Computed values

crystal  symmetry  system  measured  method  result
Fr2TlInCl6  Fm-3m  -  -  GGA-PBEsol  theoretical smallest direct gap 2.951 eV
CaZn₃SeTe₃  R3m  -  -  r2SCAN meta-GGA  theoretical smallest direct gap 1.819 eV
InGa2BSb3P  Cm  -1% biaxial strain in the (010) plane  -  CAM-B3LYP  theoretical smallest direct gap 2.180 eV; energy relative to the unstrained cell 2.657 meV/atom; mean in-plane stress, positive in tension -1.729 GPa
Zn₆S₅Te  Cm  uniaxial [010] strain of +1%  -  r2SCAN meta-GGA  theoretical smallest direct gap 1.410 eV
RbNa2H2F  I4/mmm  -  -  HSE06 hybrid DFT  theoretical smallest direct gap 5.085 eV; hole mass (harmonic mean over directions) 1.634 m_e
Hg4S3Se  Cm  -  -  HISS  theoretical smallest direct gap 0.569 eV
ordered PbS₀.₄Se₀.₄Te₀.₂  R3m  uniaxial [0001] strain of -2%  -  r2SCAN meta-GGA  theoretical smallest direct gap 0.693 eV
Cu₂TeBr₆  R-3  uniaxial [1-100] strain of -1.2%  -  r2SCAN+D3(BJ)  theoretical smallest direct gap 1.436 eV
MgGa₂HfO₆  R3  uniaxially strained by +2.4% along [11-20], zero transverse strain  -  GGA-PBEsol  theoretical smallest direct gap 3.424 eV
wurtzite CdS  -  +1.5% (11-20) biaxial strain, out-of-plane dimension fixed  unstrained CdS (wurtzite, P63mc): band gap = 2.53 eV (300 K)  HSE06 hybrid DFT  theoretical smallest direct gap 2.028 eV
ordered Cd₀.₅Zn₀.₅S₀.₅Se₀.₅  R3m  -  Cd0.5Zn0.5S0.5Se0.5 (wurtzite, P63mc): band gap = 2.43 eV (film, 300 K, optical transmission)  WC  theoretical smallest direct gap 0.475 eV
Ca₆S₅Se  C2/m  external pressure of 4 GPa  -  HISS  theoretical smallest direct gap 4.342 eV
Hg₂AgInSe₄  I-42m  -  -  M06-SX  theoretical smallest direct gap 0.488 eV
AgCuZnSiSe4  I-4  +0.5% biaxial strain in the (100) plane  -  HSE06 hybrid DFT  theoretical smallest direct gap 1.429 eV; energy relative to the unstrained cell 0.252 meV/atom; mean in-plane stress, positive in tension 0.345 GPa
Ag₂Cu₂TiTe₄  I-42m  -  -  HSE06 hybrid DFT  theoretical smallest direct gap 1.789 eV
wurtzite ZnSe  P63mc  +1% uniaxial strain along [11-20]  unstrained ZnSe (wurtzite, P63mc): band gap = 2.8 eV (0 K, direct)  HSE06 hybrid DFT  theoretical smallest direct gap 2.426 eV